Computed values

compound & symmetry & case & functional & remark & result & experiment \\
\hline
BiSb7O12 & P1, no. 1 & - & HSE06+D3(BJ) & - & theoretical electronic band gap 3.13 eV & - \\
Cd4Hg2SeTe5 & Cm, no. 8 & - & MN15-L & - & theoretical electronic band gap 0.42 eV & - \\
ScRu2Co & P4/mmm, no. 123 & - & PBEsol & - & mean atomic volume 13.7 Å³ per atom & - \\
HfZr2VN4 & Cm, no. 8 & +0.75% strain applied along the [100] axis & PBEsol+DMFT & - & max. long-lived d moment (PM state) 1.995 μ_B; max. d-shell μ_inst 2.457 μ_B & - \\
CS2 & Pbcn & at 1 GPa & rVV10 & doubtful & electron band mass 1.08 m₀ & - \\
CuAlSe2 & R3m, no. 160 & - & r²SCAN & - & mean atomic volume 21.8 Å³ per atom & CuAlSe2 (I-42d): volume 21.54 Å³/atom (diffraction) \\
InBiTa2O8 & I-4 & - & M06-SX & - & theoretical electronic band gap 3.46 eV & - \\
CaMgCu2P2 & P-3m1, no. 164 & - & r²SCAN & - & a 3.964 Å; unit cell dimension c 7.347 Å; calculated density 4.208 g/cm3; mean nearest-neighbor separation 2.492 Å & - \\